MACE-MPA-0 (machine-learned potential) run on tetragonal AgAl4Co3 in No. 123 finished: elastic stiffness c44 = 76.47 GPa, ν (Hill average) = 0.305, polycrystalline longitudinal sound velocity = 6.229 km s⁻¹, vt (polycrystal) = 3.300 km s⁻¹, elastic Debye temperature θD = 471.0 K
PBEsol run on cupric molybdate-III in No. 2, -1% biaxial strain parallel to (001) (remark: doubtful) finished: cell volume per atom = 10.8 Å³ per atom [measured: unstrained CuMoO4 (P-1): volume = 11.13 Å³/atom (diffraction)]
HSE06+D3 run on triclinic C12H12N2S2 in No. 2, at 3 GPa finished: calculated bandgap energy = 3.18 eV
PET-OMat-S (machine-learned potential) run on trigonal AgCu2Ni3 in No. 164, in the CoNi3Cu2 lattice finished: elastic stiffness c44 = 69.56 GPa, ν (Hill average) = 0.347, polycrystalline longitudinal sound velocity = 6.016 km s⁻¹, vt (polycrystal) = 2.915 km s⁻¹, elastic Debye temperature θD = 437.1 K
vdW-DF2 run on tetragonal NbO6ScSr2 in No. 124 (remark: doubtful: it includes the strain energy of another functional's geometry) finished: formation enthalpy = -3.50 eV atom⁻¹
LAK run on rhombohedral Ag6Sn in No. 166 finished: calculated bandgap energy = 0.00 eV
LDA run on tetragonal IrTi3 in No. 123 finished: near-Fermi-level density of states (DOS, window half-width ≈ 0.2 eV) = 1.564 states/eV per atom, average electron speed at the Fermi level = 2.734 10⁵ m/s, Hill shear modulus = 72.42 GPa, polycrystalline Young's modulus (Hill) = 193.2 GPa, ν (Hill average) = 0.334, polycrystalline longitudinal sound velocity = 5.540 km s⁻¹
PBEsol run on tetragonal BaGeLi2O4 in No. 121 finished: static relative permittivity = 10.1